Simulation summary

CuCrS2 in R3m, +3% biaxial strain in the (0001) plane / PET-OMat-S (machine-learned potential) / average volume per atom 17.2 A^3/atom [expt.: unstrained CuCrS2 (R3m): volume = 16.35 Å³/atom (300 K, diffraction)]
ZrO2 (zirconia) in Pbca / rigid-ion Morse (force field) / average volume per atom 13.3 A^3/atom [expt.: ZrO2 (P21/c): volume = 11.73 Å³/atom (298 K, diffraction)]
WNbS4 in Cm, (100) in-plane biaxial strain of +1.2% / GFN1-xTB (tight binding) / average volume per atom 16.6 A^3/atom
AgCs2SbF6 in Fm-3m / vdW-DF / average volume per atom 21.3 A^3/atom
Fe2Co2PtNi in Amm2 / GGA-PBE / average volume per atom 12.2 A^3/atom
In2Ni4MnSc in R-3m, (0001) in-plane biaxial strain of +0.75% / GGA-PBE / average volume per atom 14.9 A^3/atom
B1 magnesium oxide, uniaxial [111] strain of -1.5% / GGA-PBE / average volume per atom 9.5 A^3/atom [expt.: unstrained MgO (Fm-3m): volume = 9.44 Å³/atom (diffraction)]
Zn3Mg2O5 in Cm, uniaxial [100] strain of +1% / SevenNet-l3i5 (machine-learned potential) / average volume per atom 12.4 A^3/atom
YGaLuN3 in Imm2, under 6 GPa / PET-OMat-S (machine-learned potential) / average volume per atom 12.4 A^3/atom
W7Co in Im-3m / GGA-PBEsol / average volume per atom 15.2 A^3/atom
PbMgF6 in P4/mmm / PBE+D3(BJ) / average volume per atom 18.3 A^3/atom [expt.: PbMgF6 (R-3): volume = 13.88 Å³/atom (diffraction)]
InGa3N4 in Cm, +1% biaxial strain in the (100) plane / GFN1-xTB (tight binding) / average volume per atom 14.1 A^3/atom
PdNi3Mn4 in Im-3m / SevenNet-0 (machine-learned potential) / average volume per atom 13.5 A^3/atom
MoWSe4 in P-6m2, uniaxial [0001] strain of -2.25% / optB88-vdW / average volume per atom 21.1 A^3/atom
Cu7InO4 in C2/m, (001) in-plane biaxial strain of -2% / GGA-PBEsol / average volume per atom 13.8 A^3/atom
β-iron monoboride in Pnma / GGA-PBEsol / average volume per atom 7.8 A^3/atom [expt.: volume = 8.23 Å³/atom (300 K, diffraction)]
AlIn3P4 in P-43m, (001) in-plane biaxial strain of -2.4% / SevenNet-0 (machine-learned potential) / average volume per atom 24.3 A^3/atom
zinc-blende ZnS in F-43m / r²SCAN / average volume per atom 19.6 A^3/atom [expt.: volume = 20.51 Å³/atom (diffraction)]
MoVB4 in P-6m2 / GGA-PBE / average volume per atom 8.8 A^3/atom
Hf3Al4C6 in R-3m, (0001) in-plane biaxial strain of -1.5% / PET-OMAD-S (machine-learned potential) / average volume per atom 11.5 A^3/atom
ZrHfN2 in P-1 / GGA-PBE / average volume per atom 11.9 A^3/atom
SiGe in Fm-3m / GFN1-xTB (tight binding) / average volume per atom 18.4 A^3/atom
Hf4Zn3SnO12 in Im-3 / MACE-MPA-0 (machine-learned potential) / average volume per atom 12.2 A^3/atom
GaAl2P3 in Cm / MACE-MPA-0 (machine-learned potential) / average volume per atom 20.9 A^3/atom